D022 Al3V (strained +1.2% in shear between [100] and [001]) was studied in r2SCAN-L, where its electronic density of states near the Fermi level (within about 0.2 eV) equals 0.232 states/eV per atom, its mean Fermi velocity ⟨v_F⟩ equals 1.985 10⁵ m/s, its E_strain equals 0.668 meV/atom and its shear component of the stress tensor equals 1.383 GPa.

Within SOGGA11, Sr2ZrNbO6 (C2/m) is found to have an atomic volume of 13.8 Å³ per atom.

Within LAK, m-O2Zr (remark: doubtful: the k-points may have missed a band edge, or a crossing of bands) is found to have a conduction-band effective mass of 1.88 m₀.

Within MACE-MPA-0 (machine-learned potential), CoNiP (P4/nmm, no. 129) is found to have an atomic volume of 10.9 Å³ per atom.

In4S4Sn (Pa-3, no. 205) was studied in BEEF-vdW, where its conduction-band effective mass equals 0.16 m₀.

Within SevenNet-0 (machine-learned potential), PtAu5 (C2/m) is found to have a formation enthalpy of 0.01 eV atom⁻¹.

AsB7P2Sb4 (R3m, no. 160) was studied in PET-MAD-S 1.6 (machine-learned potential), where its B_0 equals 125 GPa.

Within BLYP, Rb3FeH6 (Fm-3m) is found to have a magnetization M of 0.10 μ_B/atom.

V2Mo2SeTe7 (P3m1) (on the lattice of W2Mo2SeTe7) was studied in LDA, where its magnetization M equals 0.13 μ_B/atom.

Within r2SCAN0, Al2Cu4In2S6SeTe (P1, no. 1) (at p = 1 GPa) is found to have a calculated E_g of 2.82 eV.

Within MACE-MPA-0 (machine-learned potential), GaPtSc2 (P4/mmm, no. 123) (remark: without LO-TO splitting) is found to have a maximum zone-center phonon frequency (no LO-TO splitting) of 211 cm^-1.

AsGaPt5 (P4/mmm, no. 123) (strained +1.5% in shear between [100] and [001]) was studied in PBEsol, where its calculated E_g equals 0.00 eV.

Nb3VAu2 (Pm) was studied in PBEsol, where its atomic volume equals 16.5 Å³ per atom.

rock-salt HfN (Fm-3m) (+1.2% uniaxial strain along [111]) was studied in PBEsol, where its electronic density of states near the Fermi level (within about 0.2 eV) equals 0.304 states/eV per atom, its mean Fermi velocity ⟨v_F⟩ equals 10.78 10⁵ m/s, its E_strain equals 1.525 meV/atom and its axial stress under uniaxial loading (tensile positive) equals 3.849 GPa.

BaZnBiH (P3m1) was studied in r2SCAN, where its G_VRH equals 28.86 GPa, its VRH Young's modulus equals 70.00 GPa, its elastic modulus C11 equals 95.08 GPa, its elastic modulus C12 equals 23.88 GPa and its elastic modulus C13 equals 20.69 GPa.

Within PBEsol, AlBi4InSe8 (P2/m, no. 10) (under uniaxial strain of +2% in the [100] direction) (remark: doubtful: it relaxed to a cell whose proportions differ from the given one's by over 8%) is found to have an electronic density of states near the Fermi level (within about 0.4 eV) of 0.387 states/eV per atom, an E_strain of 1.414 meV/atom and an axial stress under uniaxial loading (tensile positive) of 0.929 GPa.

Within HSE06, FHNa2 (P4/mmm, no. 123) is found to have a calculated min. direct gap of 6.260 eV and a median of the optical transition energies of 9.076 eV.

Within GW (G0W0@PBE), SeF6 (Im-3m) (at 6 GPa) is found to have a calculated min. direct gap of 9.238 eV.

IrTeBr (C2/m) was studied in PET-OMat-S+D3(BJ) (machine-learned potential), where its lowest q = 0 optical phonon frequency ν_opt (minus sign if imaginary) equals 73.49 cm^-1.

InS (P4_12_12, no. 92) was studied in DD-RSH-CAM, where its strong-absorption onset (α = 10 μm⁻¹) equals 3.310 eV, its reflectivity at 589 nm equals 17.47 %, its index of refraction n for 589 nm light equals 2.436, its imaginary part of the refractive index at 589 nm equals 0.000, its index of refraction n for 193 nm light equals 2.067 and its imaginary part of the refractive index at 193 nm equals 1.664.

Within RPA@r2SCAN, AlNiPdZr (P-6m2, no. 187) is found to have a formation enthalpy of -0.71 eV atom⁻¹.

Al2CoTi (P4/mmm, no. 123) was studied in PBEsol, where its elastic modulus C13 equals 114.0 GPa, its elastic modulus C33 equals 194.4 GPa, its elastic modulus C44 equals 131.1 GPa, its Poisson's ratio ν_H in the Hill approximation equals 0.244, its longitudinal sound speed in the polycrystalline material equals 7.344 km/s and its polycrystalline transverse sound velocity equals 4.274 km/s.

Mo2STe3 (P3m1, no. 156) was studied in vdW-DF-cx, where its calculated E_g equals 0.00 eV.

In4GaN5 (R-3m) was studied in r2SCAN, where its conduction-band effective mass equals 0.10 m₀.

Au3In2 (P-3m1, no. 164) (biaxially strained by -0.8% in the (10-10) plane) was studied in r2SCAN, where its calculated E_g equals 0.00 eV.

Within LDA, AlAsCsH (P3m1, no. 156) (+2.4% biaxial (0001) strain at constant perpendicular cell length) is found to have a calculated min. direct gap of 1.485 eV.

Within PET-OMat-S (machine-learned potential), Sr2Mn4GaSi3 (Amm2) is found to have a G_VRH of 43.40 GPa, a VRH Young's modulus of 100.8 GPa, a Poisson's ratio ν_H in the Hill approximation of 0.161, a longitudinal sound speed in the polycrystalline material of 4.649 km/s, a polycrystalline transverse sound velocity of 2.955 km/s and a Debye temperature from elastic constants of 366.8 K.

Within r2SCAN, Ge3Ru2 (R-3c, no. 167) is found to have an atomic volume of 17.0 Å³ per atom. As measured, Ge3Ru2 (Pbcn) has a volume of 15.11 Å³/atom (diffraction).

Within HSE06, Cs2AgCuTe2 (P-6m2) is found to have a formation enthalpy of -0.75 eV atom⁻¹.

P8SiSn3Zn4 (C2, no. 5) was studied in PBEsol, where its atomic volume equals 21.4 Å³ per atom.

Ba5N6Y (C2/m, no. 12) was studied in MACE-MPA-0 (machine-learned potential), where its G_VRH equals 23.18 GPa, its VRH Young's modulus equals 60.48 GPa, its Poisson's ratio ν_H in the Hill approximation equals 0.304, its longitudinal sound speed in the polycrystalline material equals 3.879 km/s, its polycrystalline transverse sound velocity equals 2.057 km/s and its Debye temperature from elastic constants equals 245.3 K.

Ba2BiO6Sc (P4/mmm, no. 123) (P4/mmm site ordering, fraction of unlike pairs = 67%) was studied in PBEsol, where its atomic volume equals 14.7 Å³ per atom.